DFT results

1. monoclinic ordered Sn₀.₂₅Si₀.₂₅Ge₀.₅ in Pm: SevenNet-0 (machine-learned potential) V/N 25.5 Å^3/atom
2. PtCu2Ti in F-43m: PBE V/N 14.1 Å^3/atom
3. stannite Cu2ZnSiTe4 in I-42m: PBEsol V/N 26.0 Å^3/atom
4. orthorhombic Ga₆P₅As in Pmm2, +1.6% equibiaxial strain in (100): PBEsol+D3(BJ) V/N 20.9 Å^3/atom
5. monoclinic ordered Ga₀.₇₅Al₀.₂₅As in Pm, +2% equibiaxial strain in (001): PET-OMAD-S (machine-learned potential) V/N 23.5 Å^3/atom
6. monoclinic ordered NiSi₀.₂₅Ge₀.₇₅ in Pm: r²SCAN V/N 12.9 Å^3/atom
7. cubic ZrCoBi in F-43m, [001] axis strained uniaxially by -1.5%: MACE-MPA-0 (machine-learned potential) V/N 19.8 Å^3/atom
8. cubic tricobalt tetrasulfide (Co₃S₄) in Fd-3m, [001] axis strained uniaxially by +1.6%: r²SCAN V/N 14.2 Å^3/atom [observed: unstrained Co3S4 (Fd-3m): volume = 14.91 Å³/atom (diffraction)]
9. monteponite (cadmium oxide), [110] axis strained uniaxially by +1.6%: PET-OMat-S (machine-learned potential) V/N 13.8 Å^3/atom [observed: unstrained CdO (Fm-3m): volume = 12.94 Å³/atom (diffraction)]
10. cubic germanium telluride, +1.5% equibiaxial strain in (001): MACE-MPA-0 (machine-learned potential) V/N 27.9 Å^3/atom [observed: unstrained GeTe (Fm-3m): volume = 27.16 Å³/atom (diffraction)]
11. monoclinic CsBa in C2/m, [010] axis strained uniaxially by -1%: PET-MAD-S 1.6 (machine-learned potential) V/N 85.1 Å^3/atom
12. monoclinic ordered TiSe₁.₅S₀.₅ in Cm: r2SCAN+rVV10 V/N 21.5 Å^3/atom
13. Sn2GeSe3 in P-3m1: PBE V/N 26.1 Å^3/atom
14. Chevrel-phase Mo₆AgS₈: PET-OMat-S (machine-learned potential) V/N 18.5 Å^3/atom
15. hcp silver in P6₃/mmc: PBEsol V/N 16.6 Å^3/atom [observed: volume = 17.81 Å³/atom (diffraction)]
16. monoclinic Au₃In₂Sn in C2/m: PET-OMat-S (machine-learned potential) V/N 22.7 Å^3/atom